Computed values

Crystal & Symmetry & experiment & Functional & Volume [A^3/atom] \\
\hline
rock-salt InN & Fm-3m, #225 & InN (P63mc): volume 15.39 Å³/atom (diffraction) & LDA & 12.3 \\